r2SCAN run on V3Mo3Au2 (space group R32) finished: theoretical density = 11.41 g/cc, ⟨dNN⟩ = 2.535 Å, a = 7.003 Å, unit cell dimension c = 8.577 Å, mean Au-site bond distance (CN = 12) = 2.771 Å
r2SCAN run on In2AlP2Sb (space group P3m1) finished: theoretical density = 4.532 g/cc, ⟨dNN⟩ = 2.509 Å, a = 4.243 Å, unit cell dimension c = 10.35 Å, mean Sb-site bond distance (CN = 4) = 2.677 Å
r2SCAN run on Zr3PtCu2Al3 (space group P-62m) finished: theoretical density = 7.375 g/cc, ⟨dNN⟩ = 2.615 Å, a = 6.595 Å, unit cell dimension c = 4.046 Å, mean Pt-site bond distance (CN = 9) = 2.665 Å
r2SCAN run on Ga3BAsSb2P (space group Pm) finished: theoretical density = 5.318 g/cc, ⟨dNN⟩ = 2.297 Å, a = 5.610 Å, b-axis lattice constant = 3.964 Å, unit cell dimension c = 7.996 Å, conventional unit-cell parameter β = 90.19 degrees
r2SCAN run on half-Heusler ScPtSn finished: theoretical density = 9.152 g/cc, ⟨dNN⟩ = 2.765 Å, a = 6.385 Å, mean Pt-site bond distance (CN = 8) = 2.765 Å
r2SCAN run on Ca4As2ClI (space group R-3m) finished: theoretical density = 3.406 g/cc, ⟨dNN⟩ = 2.986 Å, a = 4.328 Å, unit cell dimension c = 42.60 Å, mean As-site bond distance (CN = 6) = 2.894 Å
r2SCAN run on BaSr2Cd (space group I4/mmm) finished: theoretical density = 3.763 g/cc, ⟨dNN⟩ = 3.720 Å, a = 5.937 Å, unit cell dimension c = 21.29 Å, mean Cd-site bond distance (CN = 8) = 3.569 Å
r2SCAN run on Ba3SrCa2F6 (space group C2/m) finished: theoretical density = 3.558 g/cc, ⟨dNN⟩ = 2.403 Å, a = 7.631 Å, b-axis lattice constant = 13.25 Å, unit cell dimension c = 6.885 Å, conventional unit-cell parameter β = 111.6 degrees
HSE06 run on CaMgPH (space group P4/nmm) finished: theoretical density = 2.289 g/cc, ⟨dNN⟩ = 2.450 Å, a = 4.077 Å, unit cell dimension c = 8.410 Å, mean P-site bond distance (CN = 4) = 2.562 Å
r2SCAN run on In6PSb2As3 (space group C2) finished: theoretical density = 5.462 g/cc, ⟨dNN⟩ = 2.655 Å, a = 6.228 Å, b-axis lattice constant = 18.63 Å, unit cell dimension c = 6.226 Å, conventional unit-cell parameter β = 90.01 degrees
r2SCAN run on V2RhSi2 (space group P4/mbm) finished: theoretical density = 6.603 g/cc, ⟨dNN⟩ = 2.392 Å, a = 6.131 Å, unit cell dimension c = 3.492 Å, mean V-site bond distance (CN = 15) = 2.828 Å
r2SCAN+D3(BJ) run on Au2GeTe3 (space group Cmc2_1) (remark: doubtful: the cells may differ in a second way, such as a distortion that only some of them made, so their differences needn't come from the stated change) finished: theoretical density = 7.860 g/cc, ⟨dNN⟩ = 2.641 Å, a = 13.10 Å, b-axis lattice constant = 7.571 Å, unit cell dimension c = 7.239 Å, mean Ge-site bond distance (CN = 4) = 2.644 Å
r2SCAN run on Co2Al2SnSi (space group Imma) finished: theoretical density = 5.898 g/cc, ⟨dNN⟩ = 2.460 Å, a = 5.652 Å, b-axis lattice constant = 5.660 Å, unit cell dimension c = 11.22 Å, mean Sn-site bond distance (CN = 9) = 2.703 Å
r2SCAN run on LaIrSb (space group I4_1md) finished: theoretical density = 9.942 g/cc, ⟨dNN⟩ = 2.808 Å, a = 4.287 Å, unit cell dimension c = 16.47 Å, mean Ir-site bond distance (CN = 3) = 2.617 Å
r2SCAN run on monoclinic AlNbO4 finished: theoretical density = 4.329 g/cc, ⟨dNN⟩ = 1.859 Å, a = 12.14 Å, b-axis lattice constant = 3.767 Å, unit cell dimension c = 6.482 Å, conventional unit-cell parameter β = 107.8 degrees [experimental value: a = 12.156, b = 3.735, c = 6.489 Å (X-ray powder diffraction, on the paper's own axes)]
r2SCAN run on CaPb2SnTe4 (space group P4/mmm) finished: theoretical density = 6.640 g/cc, ⟨dNN⟩ = 3.228 Å, a = 4.566 Å, unit cell dimension c = 13.00 Å, mean Ca-site bond distance (CN = 6) = 3.237 Å
r2SCAN+rVV10 run on GeSc2S4 (space group R3m) finished: theoretical density = 3.160 g/cc, ⟨dNN⟩ = 2.496 Å, a = 3.662 Å, unit cell dimension c = 39.47 Å, average distance from the S site to the atoms in its nearest-neighbour shell = 2.563 Å
PBEsol run on Sr2Au2Zn3Si3 (space group C2) finished: theoretical density = 7.252 g/cc, ⟨dNN⟩ = 2.660 Å, a = 6.060 Å, b-axis lattice constant = 10.64 Å, unit cell dimension c = 6.035 Å, conventional unit-cell parameter β = 90.21 degrees
r2SCAN run on NiAgBi4 (space group P4/mmm) finished: theoretical density = 10.39 g/cc, ⟨dNN⟩ = 2.914 Å, a = 4.786 Å, unit cell dimension c = 6.992 Å, mean Bi-site bond distance (CN = 9) = 3.181 Å
HSE06 run on RbNaPtC2 (space group P3m1) finished: theoretical density = 4.621 g/cc, ⟨dNN⟩ = 2.104 Å, a = 5.115 Å, unit cell dimension c = 5.195 Å, mean Na-site bond distance (CN = 12) = 3.460 Å
PBEsol run on LaYGa2Zn2 (space group P-3m1) finished: theoretical density = 6.593 g/cc, ⟨dNN⟩ = 2.735 Å, a = 4.388 Å, unit cell dimension c = 7.521 Å, mean Zn-site bond distance (CN = 3) = 2.535 Å
HSE06 run on CsNO2 (space group Imm2) finished: theoretical density = 2.869 g/cc, ⟨dNN⟩ = 1.728 Å, a = 4.707 Å, b-axis lattice constant = 6.211 Å, unit cell dimension c = 7.082 Å, mean Cs-site bond distance (CN = 7) = 3.208 Å [experimental value: CsNO2 (cubic, Pm-3m): density = 3.5 g/cm³]
r2SCAN run on Cu2SnSeTe2 (space group Cmc2_1) finished: theoretical density = 5.969 g/cc, ⟨dNN⟩ = 2.511 Å, a = 12.72 Å, b-axis lattice constant = 7.266 Å, unit cell dimension c = 6.981 Å, mean Sn-site bond distance (CN = 4) = 2.727 Å
r2SCAN run on Sc2SnTe4 (space group Cmmm) finished: theoretical density = 5.688 g/cc, ⟨dNN⟩ = 2.960 Å, a = 8.460 Å, b-axis lattice constant = 11.68 Å, unit cell dimension c = 4.248 Å, mean Sn-site bond distance (CN = 6) = 3.055 Å
rVV10 run on CaGe2AsP (space group P2/m) finished: theoretical density = 4.218 g/cc, ⟨dNN⟩ = 2.647 Å, a = 6.839 Å, b-axis lattice constant = 3.953 Å, unit cell dimension c = 8.779 Å, conventional unit-cell parameter β = 104.9 degrees
r2SCAN run on Li2Cu (space group P4/mmm) finished: theoretical density = 2.975 g/cc, ⟨dNN⟩ = 2.625 Å, a = 2.625 Å, unit cell dimension c = 12.54 Å, mean Li-site bond distance (CN = 12) = 2.798 Å
r2SCAN run on Y3C (space group R-3c) finished: theoretical density = 4.599 g/cc, ⟨dNN⟩ = 2.512 Å, a = 6.281 Å, unit cell dimension c = 17.68 Å, mean C-site bond distance (CN = 6) = 2.512 Å
r2SCAN run on SrPt3Tl2 (space group P6/mmm) finished: theoretical density = 13.78 g/cc, ⟨dNN⟩ = 2.878 Å, a = 5.830 Å, unit cell dimension c = 4.427 Å, mean Tl-site bond distance (CN = 6) = 2.781 Å
HSE06+D3 run on LiAgTeBr6 (space group R3) finished: theoretical density = 4.500 g/cc, ⟨dNN⟩ = 2.727 Å, a = 6.924 Å, unit cell dimension c = 19.25 Å, mean Ag–neighbor distance (6 nearest neighbors) = 2.891 Å, mean Li–neighbor distance (6 nearest neighbors) = 2.759 Å
r2SCAN run on VFe2ScN (space group P4/mmm) finished: theoretical density = 5.965 g/cc, ⟨dNN⟩ = 2.137 Å, a = 3.940 Å, unit cell dimension c = 3.974 Å, mean V-site bond distance (CN = 2) = 1.987 Å
r2SCAN run on Ru2Ni4Al3Ge3 (space group I4/mmm) finished: theoretical density = 8.196 g/cc, ⟨dNN⟩ = 2.518 Å, a = 4.184 Å, unit cell dimension c = 17.03 Å, mean Al–neighbor distance (14 nearest neighbors) = 2.696 Å, mean Ge–neighbor distance (14 nearest neighbors) = 2.695 Å
r2SCAN run on YIn4P5 (space group I-4m2) finished: theoretical density = 4.346 g/cc, ⟨dNN⟩ = 2.581 Å, a = 4.223 Å, unit cell dimension c = 30.12 Å, mean P-site bond distance (CN = 4) = 2.595 Å